Calculated properties

monoclinic NiFe<sub>2</sub>Se<sub>4</sub> (C2/m, No. 12) by LDA+SOC -> magnetic moment per atom 0.5 Bohr magnetons per atom
Nb5CrMn4 (P4/mmm), -4.5% biaxial strain in the (001) plane, other dimensions held by DFT-PBEsol -> magnetic moment per atom 0.0 Bohr magnetons per atom
orthorhombic Nb<sub>2</sub>RuIrO<sub>8</sub> (Imm2, No. 44) by MS1 -> magnetic moment per atom 0.1 Bohr magnetons per atom
tetragonal Ni<sub>3</sub>Au (I4/mmm, No. 139) by HSE12s (remark: doubtful: the run may have ended in a false, metastable or unconverged electronic or spin state) -> magnetic moment per atom 0.8 Bohr magnetons per atom; vs experiment: Ni0.75Au0.25 (alloy, Fm-3m): saturation moment per atom 0.32 μB (quenched solid solution, from saturation magnetisation extrapolated to 0 K)
inverse Heusler Mn<sub>2</sub>CoSi (F-43m, No. 216) by DFT-PBEsol -> magnetic moment per atom 0.7 Bohr magnetons per atom
tetragonal ScAgCu<sub>2</sub>F<sub>8</sub> (I-4, No. 82), +3.6% (001) biaxial strain by DFT-PBEsol -> magnetic moment per atom 0.2 Bohr magnetons per atom
rhombohedral iron palladium (FePd) (R-3m, No. 166) by DFT-PBEsol -> magnetic moment per atom 1.6 Bohr magnetons per atom; vs experiment: Fe0.5Pd0.5 (alloy, Fm-3m): saturation moment per atom 1.604 μB
cubic TiAg (Pm-3m, No. 221) by DFT-HSE06 (remark: doubtful) -> magnetic moment per atom 0.7 Bohr magnetons per atom
cubic HfMnCoRh (F-43m, No. 216), +1% uniaxial deformation along [001] by DFT-r2SCAN -> magnetic moment per atom 1.3 Bohr magnetons per atom
B2 CoFe (Pm-3m) by DFT-r2SCAN -> magnetic moment per atom 2.4 Bohr magnetons per atom; vs experiment: saturation moment per atom 2.4 μB (nearly complete atomic order)
cubic YTiF<sub>6</sub> (Fm-3m, No. 225), +1% (110) biaxial strain by r2SCAN-L -> magnetic moment per atom 0.1 Bohr magnetons per atom
Co2Ag2Ir3 (Cm), +0.8% biaxial strain in the (001) plane by DFT-HSE06 (remark: doubtful: it relaxed to a cell whose proportions differ from the given one's by over 8%) -> magnetic moment per atom 0.9 Bohr magnetons per atom
orthorhombic FePd<sub>3</sub>Ni<sub>4</sub> (Immm, No. 71) by vdW-DF2 -> magnetic moment per atom 0.8 Bohr magnetons per atom
orthorhombic YCrFeCoC (Pmmm, No. 47), -4.5% biaxial strain parallel to (001), zero out-of-plane strain by optPBE-vdW -> magnetic moment per atom 0.2 Bohr magnetons per atom
hexagonal Co<sub>6</sub>BSn<sub>2</sub> (P-62m, No. 189), at the lattice parameters of Co<sub>6</sub>BGe<sub>2</sub> by MVS -> magnetic moment per atom 0.7 Bohr magnetons per atom
tetragonal TiMnPd<sub>6</sub> (P4/mmm, No. 123), 10 GPa by AM05 -> magnetic moment per atom 0.5 Bohr magnetons per atom
monoclinic PdCr<sub>2</sub>Te<sub>4</sub> (C2/m, No. 12) by DFT-PBEsol (remark: not the ground state) -> magnetic moment per atom 0.8 Bohr magnetons per atom
trigonal KCdCrBr<sub>6</sub> (P312, No. 149), -1% (0001) biaxial strain by DD-PBE0 -> magnetic moment per atom 0.3 Bohr magnetons per atom
hexagonal CrPt<sub>3</sub> (P6<sub>3</sub>/mmc, No. 194), +−+− spin arrangement by DFT (LDA) -> magnetic moment per atom 0.0 Bohr magnetons per atom; vs experiment: CrPt3 (Cu3Au type, Pm-3m): saturation moment per atom 0.545 μB (0 K, ordered state)
tetragonal Ba<sub>2</sub>CoOsO<sub>6</sub> (P4/mmm, No. 123), P4/mmm-ordered, unlike-pair fraction 33% by PBEsol+SOC -> magnetic moment per atom 0.3 Bohr magnetons per atom
tetragonal Ti<sub>10</sub>Mn<sub>8</sub>FeRu (I4/mmm, No. 139) by DFT-PBEsol (remark: doubtful) -> magnetic moment per atom 0.2 Bohr magnetons per atom
rhombohedral KTlMnSnI<sub>6</sub> (R3, No. 146), at the lattice parameters of TlAgMnSnI<sub>6</sub> by DFT-HSE06 -> magnetic moment per atom 0.5 Bohr magnetons per atom
H4FeO2Br2 (C2/m), spins up-down-up-down by WC -> magnetic moment per atom 0.0 Bohr magnetons per atom
TiAu2Ga (P4/mmm) by DFT-r2SCAN -> magnetic moment per atom 0.3 Bohr magnetons per atom